PET-OMAD-S (machine-learned potential) run on cubic Be3HgTe4 (No. 215) finished: atomic volume = 25 Å3/atom
r2SCAN run on LaP (P63/mmc) finished: atomic volume = 29 Å3/atom [experiment: LaP (Fm-3m): volume = 27.18 Å³/atom (diffraction)]
r2SCAN run on Rh (Fm-3m), at 15 GPa finished: atomic volume = 13 Å3/atom [experiment: Rh (Fm-3m) at ambient pressure: volume = 13.75 Å³/atom (diffraction)]
Stillinger-Weber (force field) run on tetragonal ordered Cd0.5Zn0.5Te (No. 115) finished: atomic volume = 31 Å3/atom
GFN1-xTB (tight binding) run on cubic Nb (No. 229) finished: atomic volume = 19 Å3/atom [experiment: volume = 17.98 Å³/atom (diffraction)]
PBE run on antiperovskite CdCNi3 (Pm-3m) finished: atomic volume = 12 Å3/atom
r2SCAN+SOC run on CaGa2 (P63/mmc) finished: atomic volume = 21 Å3/atom
PET-OMAD-S (machine-learned potential) run on ilmenite KSbO3 finished: atomic volume = 15 Å3/atom [experiment: volume = 15.11 Å³/atom (diffraction)]
PBEsol run on cubic HfAu2Zn (No. 225) finished: atomic volume = 17 Å3/atom
RPBE run on CuAu-I Ga0.5Al0.5As finished: atomic volume = 25 Å3/atom
PBEsol run on trigonal CaAlSiH (No. 156) finished: atomic volume = 17 Å3/atom
PET-OMat-S (machine-learned potential) run on tetragonal W2RhAl5 (No. 123) finished: atomic volume = 15 Å3/atom
PBEsol run on trigonal ordered In0.5Sc0.5N (No. 156) finished: atomic volume = 15 Å3/atom
r2SCAN run on anatase (TiO2) finished: atomic volume = 11 Å3/atom [experiment: volume = 11.17 Å³/atom (diffraction)]
PET-OMAD-S (machine-learned potential) run on Ca3NSb (Pm-3m), -2% biaxial strain in the (111) plane finished: atomic volume = 21 Å3/atom [experiment: unstrained Ca3NSb (Pm-3m): volume = 22.87 Å³/atom (diffraction)]
PBE run on tetragonal ordered RuGe0.5Si0.5 (No. 123) finished: atomic volume = 13 Å3/atom
r2SCAN run on orthorhombic ordered Si0.5Ge0.5 (No. 51), biaxially strained by -1% in the (001) plane finished: atomic volume = 21 Å3/atom
LDA run on rhombohedral ScAu (No. 166) finished: atomic volume = 18 Å3/atom [experiment: ScAu (Pm-3m): volume = 19.14 Å³/atom (diffraction)]
GFN1-xTB (tight binding) run on 3C-Ag, at p = 9 GPa finished: atomic volume = 18 Å3/atom [experiment: Ag (Fm-3m) at ambient pressure: volume = 16.87 Å³/atom (diffraction)]
PBEsol run on β-brass (CuZn) (No. 221) finished: atomic volume = 12 Å3/atom [experiment: volume = 12.77 Å³/atom (diffraction)]
PET-OMat-S (machine-learned potential) run on NbWMo2 (Cmmm) finished: atomic volume = 16 Å3/atom
LDA run on Al (Fm-3m), at 12 GPa finished: atomic volume = 14 Å3/atom [experiment: Al (Fm-3m) at ambient pressure: volume = 16.60 Å³/atom (diffraction)]
PET-MAD-S 1.6 (machine-learned potential) run on cubic In (No. 229) finished: atomic volume = 26 Å3/atom [experiment: In (I4/mmm): volume = 26.14 Å³/atom (diffraction)]
PET-MAD-S 1.6 (machine-learned potential) run on CsCl-type MgLa finished: atomic volume = 32 Å3/atom [experiment: volume = 31.17 Å³/atom (diffraction)]